Calculated properties

SrCaSi (Pnma)
functional: PBEsol
volume: 29.3 Å³/atom
observed: volume = 30.63 Å³/atom (diffraction)

MnCoS2 (R-3m)
functional: PBE
volume: 14.7 Å³/atom

AlTaCSi (R3m)
functional: PBEsol
volume: 13.0 Å³/atom

CoCuSn2 (P-3m1)
functional: PBEsol
volume: 17.3 Å³/atom

Ge2BiSbTe5 (Cm)
functional: MACE-MPA-0 (machine-learned potential)
volume: 33.0 Å³/atom

WMo2Si6 (C222)
functional: PET-OMat-S+D3(BJ) (machine-learned potential)
volume: 13.1 Å³/atom

InGa2Al3As6 (P1)
functional: PBEsol
volume: 23.7 Å³/atom

CoFe (C2/m)
functional: PBE
volume: 11.5 Å³/atom
observed: CoFe (Pm-3m): volume = 11.66 Å³/atom (diffraction)

Na3MnCAsO7 (P21/m)
functional: r2SCAN
volume: 12.3 Å³/atom

orthorhombic ZnSb (Pbca)
functional: PET-OMat-S+D3(BJ) (machine-learned potential)
volume: 24.0 Å³/atom
observed: volume = 24.41 Å³/atom (diffraction)

CdHgZn2Se4 (Pm)
functional: MACE-MPA-0+D3(BJ) (machine-learned potential)
volume: 25.9 Å³/atom

α-MnS
functional: PBE
remark: not the ground state
volume: 16.7 Å³/atom
observed: volume = 17.82 Å³/atom (diffraction)

SnGe2SiO8 (Pm)
functional: PBEsol
volume: 9.7 Å³/atom

NaLiTa2O6 (R3)
functional: MACE-MPA-0 (machine-learned potential)
volume: 11.7 Å³/atom

Y2ScInAlN5 (Imm2)
functional: r2SCAN
volume: 12.5 Å³/atom

HfZrS4 (C2/m)
functional: PBE+D3(BJ)
volume: 21.6 Å³/atom